1. NaAlSe2 [I4/mcm]: SevenNet-l3i5 (machine-learned potential) ΔE_f -1.04 eV atom⁻¹
2. Cs2Hg3Pb2S8 [P-1]: PBEsol bulk modulus B 17 GPa
3. V8NiPd2Pt [C2/m]: LDA theoretical energy band gap 0.00 eV
4. Mg2Cd2SSe3 [P3m1], biaxial ε_∥ = +1%, (11-20) plane: r²SCAN volume 26.9 Å3/atom
5. Zr3ScIn2Al2 [I4mm]: PBEsol bulk modulus B 99 GPa
6. PbCd2SeTe2 [Cm], ε_[010] = -1.5%, uniaxial: LDA energy difference ΔE with respect to the unstrained lattice 0.843 meV per atom, applied uniaxial stress (σ > 0 for tension) -0.488 GPa
7. Li2PbGeS3Se [Cm], +2% (010) biaxial strain, out-of-plane dimension fixed: HISS theoretical energy band gap 3.04 eV
8. Zn2HfSnO6 [P21/c]: r²SCAN+D3(BJ) (remark: doubtful: it includes the strain energy of another functional's geometry) enthalpy of mixing ΔH_mix from the Pnma end members ZnHfO3 and ZnSnO3 0.311 meV per atom
9. KLiMgTe2 [Cm]: PBEsol average high-frequency dielectric constant 4.942, n_avg (long-wavelength limit, mean over directions) 2.223
10. KNa2Au3BiSb [R3m]: SOGGA (remark: without LO-TO splitting) highest Γ-point phonon frequency 192 cm-1
11. CdHgZn2Se4 [R3m]: SOGGA G_VRH 18.97 GPa, Young's modulus E in the Hill approximation 51.34 GPa, C11 85.50 GPa, C12 43.35 GPa, C13 41.38 GPa, C33 101.8 GPa
12. SrPt3Si2 [P6/mmm], on the lattice of SrPt3Ga2: TM DOS within ~0.2 eV of E_F 0.554 states/eV per atom
13. BaSrIrGa [R3m]: PBEsol (remark: without LO-TO splitting) highest Γ-point phonon frequency 209 cm-1
14. Zn3Sb6SeS2 [Cm]: HSE06+D3(BJ) ΔE_f -0.30 eV atom⁻¹
15. Pd2AgZn [P4/mmm], on the lattice of Au2AgZn: r²SCAN DOS within ~0.2 eV of E_F 0.241 states/eV per atom, directionally averaged bare plasma frequency 6.333 eV, in-plane Drude plasma frequency 6.271 eV, c-axis Drude plasma frequency 6.455 eV, ρ_0λ averaged over transport directions 12.66 10⁻¹⁶ Ω m², in-plane ρ_0 × λ (⊥ c) 13.04 10⁻¹⁶ Ω m²
16. V2Ru3Zn [P4/mmm]: AM05 ΔE_f -0.28 eV atom⁻¹
17. InGaAl2Sb4 [P-4m2], at 1 GPa: LAK volume 31.7 Å3/atom
18. Ru3WO8 [Immm]: LDA ΔE_f -1.83 eV atom⁻¹
19. Ge5SnS4Se2 [P-3m1]: optB88-vdW (remark: doubtful: it includes the strain energy of another functional's geometry) ΔE_f -0.42 eV atom⁻¹
20. AuPd2In3 [P4/mmm]: HSE06 theoretical energy band gap 0.00 eV
21. Ba4N2HBr [R-3m]: PBEsol (remark: without LO-TO splitting) highest Γ-point phonon frequency 717 cm-1
22. SrCd2F6 [P-31m]: PBEsol ΔE_f -2.71 eV atom⁻¹
23. L10 CoPt [P4/mmm]: PBEsol DOS within ~0.2 eV of E_F 1.106 states/eV per atom, average electron speed at the Fermi level 3.967 10⁵ m/s, spin polarisation of the electronic states near the Fermi level -61.56 %, largest atomic spin magnetic moment 1.824 μB; vs measured: ordered moment = 1.7 μB (for Co, on a powder)
24. LiLa2CuO2S2 [P-4m2], biaxial ε_∥ = +1.6%, (100) plane: SevenNet-0 (machine-learned potential) energy difference ΔE with respect to the unstrained lattice 3.743 meV per atom, direction-averaged in-plane stress σ_ip (positive for tension) 2.123 GPa